First-principles data

Q: What does rev-vdW-DF2 give for an ordered monolayer of the carboxylic acid C9H18O2 (R-COOH → RCOO* + H*, R = octyl, H* on a surface anion) on clean alpha-Al₂O₃ (0001) (grafting density 3.41 molecules/nm², 2 per simulation cell)?
A: The n(gauche) for the tail bonds is 0 per cell, the average number of bonds between adsorbate and surface, Nb is 1.5 per molecule and the mean d(O_mol–Al_surf) is 1.84 Å.

Q: What does HSE06 on r2SCAN+rVV10 geometries give for La-Ta co-doped m-HfO₂ (P21/c), 3.12 cat% La and 3.12 cat% Ta (zero pressure, one Hf₃₀LaTaO₆₄ SQS) (remark: not checked against measurements)?
A: The E − E_Pca2_1 is -58.5 meV per formula unit.

Task: estimate the CCSD(T)//PBE0-D3(BJ) result for the gas-phase reaction BMe2(NEt2) → BMe2 + NEt2 (remark: not checked against measurements).
Answer: bond dissociation energy at 298 K (as an enthalpy) 518.7 kJ mol⁻¹

Task: estimate the DFT-r2SCAN result for an O atom (bonded to 2 In and 1 Zn; 3.58 Å from the defect) at an O vacancy holding one H (charge +1; as H on metal; the missing O was bonded to 3 In; nearest metals In at 1.8 Å, In at 2.1 Å, In at 3.5 Å, In at 3.6 Å and In at 3.6 Å) in amorphous indium zinc oxide with an atomic In:Zn ratio of 2:1 (remark: such values missed their lab check; a learned potential made the glass; includes a lasting rearrangement of the glass).
Answer: electric quadrupole coupling constant C_Q of the O-17 nucleus 5.21 MHz and asymmetry ηQ of the quadrupole coupling tensor 0.43

Q: What does HSE06 (partly with r2SCAN force constants) + T-matrix and Boltzmann transport give for a vacancy on O's site in monoclinic HfO2 (P21/c) (fourfold O site, neutral, 1e20 defects/cm³, 300 K, relaxation-time approximation) (remark: the same calculation in r2SCAN missed its lab check; the host's anharmonic force constants fit less well than usual; a lower structure may have been missed; this charge state may not be the stable one)?
A: The frequency below which phonons contribute 50% of κL is 2.3 THz and the mean free path below which phonons carry 50% of the heat is 40 nm.

Task: estimate the DFT (LDA) result for wurtzite Al0.67Sc0.33N with La on 8.33% of the cation sites ((0001) film at 0% biaxial strain, one quasi-random Al28Sc16La4N48 cell) (remark: not checked against measurements).
Answer: lattice parameter a 3.308 Å and cell length c 5.024 Å

Task: estimate the RPBE//rev-vdW-DF2 result for *CH₂ → *CH + *H on Ir(111) predosed with iodine to 5.8 atoms nm⁻² (supercell area of 1.03 nm²) (remark: the saddle is mainly another motion than the bond's breaking; the clean surface's value is doubtful).
Answer: ΔΔE_TS (covered − clean, each vs. gas phase) 0.57 eV

Q: What does HSE06 on r2SCAN geometries give for an O atom (bonded to 4 Zn; 3.14 Å from the defect) at an O vacancy holding two H (charge +2; as one H on metal and a hydroxyl; the missing O was bonded to 2 In and 1 Ga; nearest metals Ga at 1.7 Å, In at 2.1 Å, Zn at 3.2 Å, In at 3.3 Å and Zn at 3.4 Å) in amorphous In-Ga-Zn oxide (In:Ga:Zn = 5:1:6) (remark: such values missed their lab check; a learned potential made the glass; the sign means little, as η is near 1)?
A: The electric quadrupole coupling constant C_Q of the O-17 nucleus is 2.65 MHz.

Q: What does transition-state theory on ωB97M(2)//PBE0-D3(BJ) give for the gas-phase reaction LuEt3 → LuHEt2 + C2H4 (remark: not checked against measurements; the saddle lies below the separated products)?
A: The base-10 logarithm of the high-pressure limiting rate constant (in s⁻¹) at 200 °C is 3.8, the base-10 logarithm of the high-pressure limiting rate constant (in s⁻¹) at 300 °C is 5.4 and the base-10 logarithm of the high-pressure limiting rate constant (in s⁻¹) at 400 °C is 6.5.

Q: What does r2SCAN-D4//ωB97X-D3(BJ) give for the splitting of a free MoClI molecule into neutral MoCl and I fragments (remark: not checked against measurements)?
A: The dissociation energy at 0 K is 2.68 eV.

Q: What does PBEsol ΔSCF on r2SCAN+rVV10 geometries give for a surface Si atom (bonded to O and 2 C, and to C of the adsorbate; 1.4 Å below the adsorbate-free surface's top heavy atom) beside reacted 3-hexyne (turned into C7H13 (with CH3 from the slab, on Si)) on α-cristobalite SiO2(101) with 2.4 OSiMe3 and 2.4 OH per nm² (coverage 0.61 per nm²) (remark: its lab check passed, but had no case like this; one of several forms of this termination; other products may be lower)?
A: The BE(Si 2p3/2) relative to E_vac of the surface prior to adsorption (single-line experimental calibration) is 105.35 eV and the ΔBE(Si 2p3/2) vs. the substrate peak is -2.23 eV.

Task: estimate the DFT-r2SCAN result for an O atom (bonded to 2 In and 2 Ga; 2.82 Å from the defect) at interstitial H (charge -1; as a hydroxyl; nearest metals In at 2.6 Å, In at 2.7 Å, Ga at 2.8 Å, In at 2.8 Å and In at 3.0 Å) in amorphous InGaZnO₄ quenched at 270 K/ps (remark: not checked against measurements; a learned potential made the glass; metals trap two of the electrons, and in HSE06 such forms are almost never as stable as charge +1; includes a lasting rearrangement of the glass; without the cell's charged background, about 0.2 eV higher per unit of positive charge; with the core hole its sign may differ).
Answer: initial-state contribution to the O 1s binding energy shift from the average over O atoms in the defect-free film 0.18 eV and initial-state ΔBE(O 1s) vs. the same atom without the defect 0.24 eV

Task: estimate the RPBE on rescaled rev-vdW-DF2 geometries result for a single magnesium solute atom on a substitutional site 1.2 Å below the (110) surface of copper (remark: the same calculation in rev-vdW-DF2 missed its lab check on pure metals).
Answer: Mg_Cu defect formation energy with chemical potentials from solid Mg and solid Cu -0.22 eV and energy change on moving the impurity to this site from an equivalent site 3.7 Å below the surface -0.12 eV

Task: estimate the DFT-r2SCAN result for an Al atom inserted into amorphous CaMgSi₂O₆ (charge state q = +1, electron chemical potential at midgap, average over the cells' most stable sites) (remark: not checked against measurements; a learned potential made the glass).
Answer: formation energy with μ_Al = E(bulk Al) -1.06 eV and solution energy (atomic Al reference) -4.65 eV

Q: What does RPBE on r2SCAN geometries give for copper at the tantalum position in Ta₂C (P3̄m1) (remark: not checked against measurements)?
A: The dissolution energy of Cu with elemental bulk Cu and Ta as reference states is 3.30 eV.

Q: What does rev-vdW-DF2 give for adsorbed SiHI₂ on Co/Si-terminated CoSi(100) (remark: this method missed its lab check)?
A: The formation energy (gas-phase references: HI, SiH₄, H₂) is -3.84 eV.

Task: estimate the DFT-PBEsol result for Ru₇Lu₄Ge₆ (Im3̄m) (relaxed using the r2SCAN functional).
Answer: ballistic conductance per unit area across the (001) plane 0.311 ×10¹⁵ S/m², ballistic conductance per unit area across the (110) plane 0.313 ×10¹⁵ S/m² and ballistic conductance per unit area across the (111) plane 0.317 ×10¹⁵ S/m²

Q: What does HSE06 on r2SCAN geometries give for SiGe (F-43m) at a substitutional Bi doping level of 7.3×10²⁰ cm⁻³ (Si-site dopant fraction x = 3.12%) (ordered-alloy model without spin-orbit coupling, periodic arrangement of neutral dopant atoms, undoped bulk r2SCAN cell dimensions) (remark: this method missed its lab check)?
A: The calculated doping-induced band gap change between the host-like band edges is -0.074 eV.

In the lab, AlHf (Cmcm) shows a = 3.253, b = 10.831, c = 4.282 Å (quoted from Edshammar, on the paper's own axes).
Q: What does DFT-r2SCAN give for CrB-type AlHf?
A: The lattice parameter a is 3.2501 Å, the cell length b is 10.820 Å and the cell length c is 4.2713 Å.

Q: What does ωB97X-D3(BJ) give for gaseous Pd(O2CH) (name: (formato)palladium)?
A: The Hirshfeld atomic charge of Pd is 0.51 e, the Hirshfeld charge on the formato ligand is -0.51 e, the integrated spin density on the Pd atom (Hirshfeld partitioning) is 0.82 and the Hirshfeld spin population on the formato ligand is 0.18.

Task: estimate the DFT-r2SCAN result for Sn-doped polar orthorhombic (Pca2_1) HfO₂ with Sn on 6.25% of the cation sites and uncompensated vacancies on 3.12% of the O sites (fully relaxed, one Hf₃₀Sn₂O₆₂ SQS, uniform switching through the tetragonal P4_2/nmc structure) (remark: not checked against measurements; the tetragonal structure is distorted).
Answer: polarisation switching barrier 76.7 meV per formula unit, energy difference between the reversed and initial states at fixed dopant positions 57.8 meV per formula unit and spontaneous polarization Ps (half the switched charge along c) 43.5 μC/cm²

Task: estimate the r2SCAN ΔSCF on r2SCAN+rVV10 geometries result for a C atom (in C4H10Al; bonded to 3 H and C; one of 2 alike) of the adsorbed product of the step N-H* + AlEt3 → N-AlEt2* + C2H6 on β-Si3N4(0001) with 6.0 NH2 and 6.0 NH per nm² (coverage 0.67 per nm²) (remark: not checked against measurements; the product may have lower forms).
Answer: C 1s core-level shift with respect to C bound to 3 H and one C in gas-phase triethylaluminum -1.77 eV, initial-state part of the C 1s shift (relative to C bonded to 3 H and C in gaseous AlEt3) -0.62 eV and final-state (screening) part of the C 1s shift (relative to C bonded to 3 H and C in gaseous AlEt3) -1.15 eV

Q: What does rev-vdW-DF2 give for hydrogen loss from adsorbed CH₂OH (CH₂OH* → HCHO* + H*) on the Si/Ti-terminated C54-TiSi₂(131) slab with bulk axes a < b < c?
A: The dTS(O-H), breaking bond is 1.35 Å, the ν_imag of the transition state (magnitude, slab frozen) is 1089 1/cm, the net charge on the adsorbate at the saddle point (Bader partitioning) is -1.06 e and the ZPVE correction to the forward barrier height is -0.17 eV.

Q: What does r2SCAN+rVV10 give for the etch step (*Si)(*SiH)SiCl2 → the surface without it + SiCl2(g) (SiCl2 leaving; once the site has reacted with 1 HCl) on Si(110) surface with each topmost Si atom bonded to one H atom (cell area 1.25 nm²) (remark: its k-points omit Γ, so the gap may be too wide)?
A: The vacuum-referenced highest occupied eigenvalue of the slab prior to the step is -5.55 eV, the E_LUMO (slab, before reaction, vs. vacuum) is -3.52 eV and the highest occupied orbital energy ε_HOMO of the slab relative to E_vac (post-step, any volatile product removed) is -5.33 eV.

Q: What does optB88-vdW//rev-vdW-DF2 give for Si-terminated HfSi(210) (lattice constants b < c < a) with adsorbed SiH (remark: the same calculation in rev-vdW-DF2 missed its lab check)?
A: The E_f (vs. SiH₄(g), H₂(g)) is -0.14 eV.

Q: What does scalar-relativistic r2SCAN give for a neutral As atom interacting with a neutral Sr atom in vacuum (lowest-energy electronic state found)?
A: The energy of the next electron configuration found above the lowest at 0.4 Å separation is 0.07 eV, the energy of the next electron configuration found above the lowest at 0.6 Å separation is 0.47 eV, the energy of the next electron configuration found above the lowest at 0.7 Å separation is 0.24 eV, the energy of the next electron configuration found above the lowest at 0.8 Å separation is 1 eV, the energy of the next electron configuration found above the lowest at 1 Å separation is 0.77 eV and the energy of the next electron configuration found above the lowest at 1.1 Å separation is 0.15 eV.

Task: estimate the CCSD(T)//ωB97X-D3(BJ) result for the gas-phase dissociative ionization e⁻ + SbMe3 → SbMe2 + CH3⁺ + 2 e⁻ (remark: not checked against measurements).
Answer: reaction threshold energy from thermochemistry at 0 K 12.30 eV

Q: What does HSE06 on r2SCAN geometries give for a Zn atom (neighbours O at 1.91, 1.99, 2.00 and 2.03 Å; nearest metal Zn at 2.76 Å; 2.0 Å from the defect) at an O vacancy (charge +2; the missing O was bonded to 2 In, 1 Ga and 1 Zn; nearest metals Zn at 2.0 Å, In at 2.3 Å, In at 2.4 Å, Ga at 2.5 Å and Ga at 2.7 Å) in amorphous phase of In-Ga-Zn-O with 4:2:3 cation stoichiometry (remark: such values missed their lab check; a learned potential made the glass)?
A: The QCC C_Q for Zn-67 is 36.8 MHz and the asymmetry ηQ of the quadrupole coupling tensor is 0.43.

Q: What does DFT (LDA) give for cation–anion codoped Pca2₁ HfO₂ (V on 3.12% of cation sites, N on 1.56% of anion sites) (zero pressure, one Hf₃₁VO₆₃N SQS)?
A: The direction-averaged clamped-strain static permittivity is 22.2, the static k value along the long a-axis at fixed strain is 19.7, the ε22(0), electronic plus ionic, at fixed strain is 24.4 and the clamped static relative permittivity along the polar axis c is 22.4.

Task: estimate the HSE06 (partly with r2SCAN force constants) + T-matrix and Boltzmann transport result for arsenic at the oxygen position in rock salt MgO (charge state +1, 2 unpaired electrons, free-carrier scattering neglected, defect concentration 1 × 10²⁰ cm⁻³) (remark: the same calculation in r2SCAN missed its lab check on dopants that give free carriers; the defect's scattering is probably a little low; leaves out scattering by the defect's spin or reorientation).
Answer: phononic thermal conductivity kph at 200 K 47.5 W/(m K), phononic thermal conductivity kph at 400 K 27.2 W/(m K) and phononic thermal conductivity kph at 600 K 18.9 W/(m K)

Task: estimate the RPBE result for Rh (Fm-3m) (in biaxial tension in (110), equal strains in the plane, free along its normal) (remark: not checked against measurements; in r2SCAN an instability sets in before the peak).
Answer: first-peak true stress of the perfect crystal in biaxial tension 32.0 GPa and engineering strain at the ideal biaxial strength 14 %

Task: estimate the CCSD(T)//ωB97X-D3(BJ) result for TiI₄ + TiCl₄ → TiClI₃ + TiCl₃I (gas-phase ligand exchange) (remark: not checked against measurements).
Answer: heat of reaction ΔH at 298 K 2.4 kJ mol⁻¹